PBE+D3(BJ) run on TaTe2 (tantalum(IV) telluride) [P6_3/mmc], point defect P_Te, 1 out of 16 (remark: doubtful: the cells may differ in a second way, such as a distortion that only some of them made, so their differences needn't come from the stated change) finished: lattice constant a = 3.631 Å, lattice constant c = 12.96 Å, change in volume per atom = -1.576 %
GGA-PBEsol run on MoSi4C5 [P3m1], B substituting for Si (site 4 of 4), 1 in 16 finished: density of states within about 0.4 eV of the Fermi level = 0.200 states/eV per atom
MACE-MPA-0 (machine-learned potential) run on ordered Sn0.2Ge0.8 [Imm2] finished: bulk modulus = 61 GPa
r²SCAN run on MnFe5Se6 [P-3m1], Sb substituting for Se (site 2 of 3), 1 in 18 finished: density of states within about 0.4 eV of the Fermi level = 0.713 states/eV per atom, spin polarisation near the Fermi level = -23.86 %, net spin moment of the cell = 36.53 μB, largest spin moment on one atom = 3.702 μB
PBE+D3(BJ) run on ZrSnS3Se [P3m1], neutral S-on-Se antisite, 24-atom cell finished: mean outward shift of the defect site's first shell of neighbours = -0.025 Å, largest shift of a host atom = 0.026 Å
GGA-PBEsol run on GeSi3 [R3m] finished: lattice constant a = 3.880 Å, lattice constant c = 38.01 Å, density = 3.155 g/cm³, mean distance to the nearest neighbour = 2.366 Å, mean distance from Ge to its 4 nearest neighbours = 2.388 Å
MACE-MPA-0 (machine-learned potential) run on Cu3 In1 O2 [R-3m] (remark: without LO-TO splitting) finished: highest zone-center phonon = 610 cm-1
LDA run on ordered NaAgSe0.5Te0.25S0.25 [I4mm] finished: shear modulus (Hill average) = 17.96 GPa, Young's modulus (Hill average) = 47.55 GPa, highest zone-centre vibration of the computed cell = 208.6 cm⁻¹, energy of mixing from Na2Ag2SeTe and Na2Ag2SeS in the P4mm structure = 6.663 meV/atom
PET-OMat-S (machine-learned potential) run on Mo3CrN4 [P-6m2], (11-20) surface, 5.6 Å film finished: surface energy = 1.94 J/m2
GGA-PBEsol run on MgO (magnesium monoxide), (110) facet, 18.0 Å thick film finished: theoretical smallest direct gap = 2.151 eV [experimental value: bulk MgO (Fm-3m): band gap 7.8 eV (direct)]
r²SCAN run on O6 Pb1 Sr1 Ti1 Zr1 [Pm] (remark: doubtful) finished: electron effective mass = 1.05 m_e
PBE+D3(BJ) run on ordered PtS1.5Te0.5 [P3m1], neutral point defect Pt_i, 24 atoms per supercell finished: density of states within about 0.4 eV of the Fermi level = 0.316 states/eV per atom
PET-OMat-S (machine-learned potential) run on Cu2Cd Laves phase [P63/mmc] finished: volume = 14.8 Å³/atom
GGA-PBEsol run on rock-salt HfN [Fm-3m], C substituting for N, 1 in 16 finished: lattice constant a = 4.514 Å, mean distance from the doped site to its 6 nearest neighbours = 2.242 Å, change in volume per atom = 0.473 %
r²SCAN run on ordered W0.5Mo0.5O3 [P4mm], point defect Ta_W, 1 out of 4 (remark: doubtful: the cell's symmetry or starting geometry may have kept it from a lower structure) finished: mean distance from the doped site to its 5 nearest neighbours = 1.936 Å
GGA-PBE run on orthorhombic iron tetraboride(010) slab, 7.9 Å thick film (remark: doubtful) finished: density of states within about 0.2 eV of the Fermi level = 0.377 states/eV per atom
GGA-PBEsol run on Fe3 Ni1 Pd1 Pt1 [Amm2], point defect Co_Fe (next to 4 Fe, 2 Ni, 2 Pd and 4 Pt), 1 out of 18 finished: lattice constant a = 3.686 Å, lattice constant b = 3.692 Å, lattice constant c = 11.00 Å, mean distance from the doped site to its 12 nearest neighbours = 2.605 Å, change in volume per atom = -0.138 %
PW91 run on Cu2 Ni1(001) slab [I4/mmm], 15.8 Å thick film finished: theoretical band gap = 0.00 eV
GGA-PBE run on Mo1 Ti1(100) slab [Cmmm], 6.3 Å thick film finished: surface energy = 2.50 J/m2
LDA run on C (carbon) [R-3m] finished: volume = 8.7 Å³/atom [experimental value: C (Fd-3m): volume 5.67 Å³/atom (323 K, diffraction)]
r²SCAN run on ordered In0.75Ga0.25Te(100) slab [I-42m], 8.3 Å thick film finished: theoretical smallest direct gap = 0.864 eV
r²SCAN run on ordered BaZr0.5Ti0.5O3 [Pmm2], point defect In_Ti, 1 out of 4 finished: net spin moment of the cell = 1 μB, largest spin moment on one atom = 0.127 μB
PBE0@PBE run on ordered Cd0.5Zn0.5Se(11-20) slab [P3m1], 6.3 Å thick film finished: theoretical band gap = 3.44 eV [experimental value: bulk Cd0.5Zn0.5Se (alloy, F-43m): band gap 2.1 eV (experimental value quoted from Adachi's 2009 compilation)]
PW91 run on InGa4AlP6 [P1], neutral Ga vacancy (site 3 of 4), 24-atom cell, from the pure elements (remark: doubtful: it includes the strain energy of another functional's geometry) finished: formation energy = 3.93 eV
LDA run on beta-Ge3N4 [P63/m], (0001) surface, 6.2 Å film finished: ionization potential = 6.33 eV
GGA-PBE run on Au1 Cu1 Sn2(10-10) slab [P-3m1], 7.5 Å thick film finished: work function = 4.17 eV
GGA-PBE run on MoAlB MAB phase, point defect Ga_Al, 1 out of 10 finished: density of states within about 0.4 eV of the Fermi level = 0.223 states/eV per atom
rVV10 run on BN (boron nitride) [P-6m2], two-dimensional (2D) nanosheet, 1-layer finished: ionization potential = 5.85 eV
PBE+D3(BJ) run on W2S3Se [P2/m], sheet, 2 layers (remark: doubtful) finished: electron effective mass = 0.64 m_e
r²SCAN run on Mg1 Pb1 Se2(11-20) slab [R-3m], 6.1 Å thick film finished: surface energy = 0.63 J/m2
SevenNet-0+D3(BJ) (machine-learned potential) run on Bi1 Sb1 Te3 [Cm] finished: bulk modulus = 42 GPa
PW91 run on ordered AlP0.5As0.5(11-20) slab [R3m], 17.8 Å thick film finished: theoretical band gap = 1.01 eV